Computed values

DFT (r2SCAN) run on BaMgAl3 (space group I-4m2), Li substituting for Mg, 1 in 9 finished: average DOS within approximately ±0.4 eV of the Fermi level = 0.360 states/eV per atom
DFT (PBEsol) run on scrutinyite (PbO2), Fe substitutional on Pb, 6.25% Fe substitution (remark: doubtful: the moment doesn't fit the electron count, so bands are partly filled on this k-mesh) finished: calculated electronic gap between occupied and empty levels = 0.000 eV
DFT (PBEsol) run on InSr3O (space group Pm-3m, cubic), Cd substitutional on In, 1 in every 8 substituted finished: average DOS within approximately ±0.4 eV of the Fermi level = 0.659 states/eV per atom
hybrid DFT (HSE06) run on Ni3Si (space group Pm-3m), Na substituting for Si, 1 in 8 finished: spin polarisation in the vicinity of the Fermi level = 38.97 %, highest spin magnetic moment among all atomic sites = 0.368 Bohr magnetons
DFT-LDA run on Ga2Al4N5As (space group Cm), S substituting for N (site 2 of 5), 1 in 10 finished: average DOS within approximately ±0.4 eV of the Fermi level = 0.119 states/eV per atom
DFT-LDA run on TiNb (space group P4/nmm), (110) surface, 9.2 Å film finished: calculated energy band gap = 0.00 eV
r²SCAN+D3(BJ) run on Hg2CdS2Se (space group Cmc21, orthorhombic), Cl substitutional on Se, 1 in every 6 substituted finished: substitutional energy = -0.20 eV
vdW-DF2 run on Si2GeSn (space group R3m, rhombohedral), Bi substitutional on Sn (site 1 of 2), 1 in every 8 substituted (remark: doubtful: it includes the strain energy of another functional's geometry) finished: substitutional energy = 1.16 eV
DFT (r2SCAN) run on GaVO2(11-20) (space group R-3m, rhombohedral), 4.1 Å thin film finished: average nearest-neighbor distance = 1.935 Å, separation of the film's two opposite outermost atomic planes = 2.871 Å, minimum nearest-neighbour distance = 1.843 Å
DFT (r2SCAN) run on ZrB12 (space group Fm-3m) finished: volume = 7.8 Å³/atom [experimental value: volume = 7.81 Å³/atom (140 K, diffraction)]
PBEsol+SOC run on GaZnAu4Ce (space group I-4m2, tetragonal) finished: average DOS within approximately ±0.4 eV of the Fermi level = 1.378 states/eV per atom, highest spin magnetic moment among all atomic sites = 0.373 Bohr magnetons, magnitude of the largest atomic orbital magnetic moment = 0.387 Bohr magnetons
DFT (r2SCAN) run on triclinic W2La2O9, Lu substitutional on W (6-fold site), 1 in every 4 substituted finished: net spin magnetic moment per cell = 3 Bohr magnetons, highest spin magnetic moment among all atomic sites = 0.782 Bohr magnetons
DFT (r2SCAN) run on AlScO3 perovskite (space group Pnma, orthorhombic), H substitutional on O (site 1 of 2), 1 in every 24 substituted finished: net spin magnetic moment per cell = 1 Bohr magnetons, highest spin magnetic moment among all atomic sites = 0.372 Bohr magnetons
WC run on VNi (space group P4/nmm), (101) surface, 10.3 Å film finished: vacuum work function = 4.41 eV
DFT (PBEsol) run on monoclinic wolframite NbScO4(110), 3.7 Å thin film finished: surface energy σ = 1.07 J m-2
r²SCAN+D3(BJ)-ATM run on Al9Sc2Mg (space group P4/mmm, tetragonal), neutral antisite Sc on the Mg sublattice, simulation box of 48 atoms finished: average DOS within approximately ±0.4 eV of the Fermi level = 0.336 states/eV per atom
DFT (r2SCAN) run on ZrS2Br2, neutral antisite S on the Br sublattice in a sheet, simulation box of 30 atoms finished: net spin magnetic moment per cell = 1 Bohr magnetons, highest spin magnetic moment among all atomic sites = 0.175 Bohr magnetons
hybrid DFT (HSE06) run on WO3 (space group P63cm, hexagonal) finished: a = 7.381 Å, unit-cell parameter c = 7.656 Å
AM05 run on GaIn4As4Sb(010) (space group Imm2, orthorhombic), 8.6 Å thin film (remark: doubtful: it includes the strain energy of another functional's geometry) finished: surface energy σ = 0.46 J m-2
DFT (r2SCAN) run on Al4Ni2NbTa (space group Cm, monoclinic) finished: E_form = -0.25 eV per atom
r²SCAN+rVV10 run on Mg2CdN2 (space group I4/mmm), (110) surface, 6.6 Å film finished: EA = 3.57 eV
HISS run on In2SiS3 (space group P-1, triclinic), 2D slab, 2L finished: EA = 2.74 eV
DFT (PBEsol) run on Ru3TiP2(010) (space group Pmc21, orthorhombic), 20.4 Å thin film (remark: doubtful: the average over energy may be far from the value at the Fermi level itself, and can even change the other way) finished: average DOS within approximately ±0.2 eV of the Fermi level = 0.491 states/eV per atom
DFT (r2SCAN) run on Sn2Ir (space group Fm-3m, cubic), Ni substitutional on Sn, 1 in every 16 substituted finished: a = 6.324 Å, average distance from the dopant site to its 4 nearest neighbors = 2.715 Å, ΔV_atom/V_atom = -1.781 %